formula	symmetry	case	method	volume [Å³/atom]	expt.
W2CrO9	P4/mmm	-	PBEsol	13.2	-
zinc-blende InAs	-	+1.5% equibiaxial strain in (110)	PBEsol+D3(BJ)-ATM	27.9	unstrained InAs (F-43m): volume = 27.79 Å³/atom (diffraction)
ordered AlP0.875As0.125	Pmm2	uniaxially strained by +1% along [010]	PBE	21.3	-
CoNi4Si10	R-3m	uniaxially strained by +0.75% along [0001]	LDA	12.7	-
ScMg2Se3F	P-6m2	+1.5% equibiaxial strain in (0001)	WC	18.7	-
ordered In0.5Ga0.5N	P3m1	-	PET-OMat-S+D3(BJ) (machine-learned potential)	13.6	-
H2S	P42nm	-	PBEsol+D3(BJ)	11.6	H2S (P42): volume = 15.50 Å³/atom (diffraction)
BaTiO3	Amm2	-	LDA	12.4	volume = 12.85 Å³/atom (diffraction)